Simulation summary

Crystal & Space group & System & Functional & Result & observed \\
\hline
AlCu & Pmma, no. 51 & - & DFT-PBEsol & volume 13.0 Å³/atom & AlCu (C2/m): volume = 14.03 Å³/atom (diffraction) \\
CuRhZrSc & F$\bar{4}$3m, no. 216 & external pressure of 3 GPa & DFT (LDA) & volume 16.0 Å³/atom & - \\
Ga$_{3}$NSb$_{2}$ & Pmm2, no. 25 & - & DFT (LDA) & density of states within about 0.4 eV of the Fermi level 0.209 states/eV per atom & - \\
chalcopyrite ZnGeP$_{2}$ & I$\bar{4}$2d, no. 122 & [100]–[001] shear strain: +1.12% & DFT-PBEsol & lowest optical phonon at the zone centre (negative if imaginary) 93.11 cm⁻¹ & - \\